DFT results

At the PBE level, AuW [Pm$\bar{3}$m] shows a mean atomic volume of 16.9 Å^3/atom. According to EAM (force field), CoTi [Pm$\bar{3}$m] has a mean atomic volume of 14.2 Å^3/atom. According to LDA, Hf$_2$S$_6$Zr [C2/m] has a mean atomic volume of 20.8 Å^3/atom. According to PBE, rock-salt NSc [Fm$\bar{3}$m] has a mean atomic volume of 11.5 Å^3/atom. Experimentally, it has a volume of 11.46 Å³/atom (diffraction).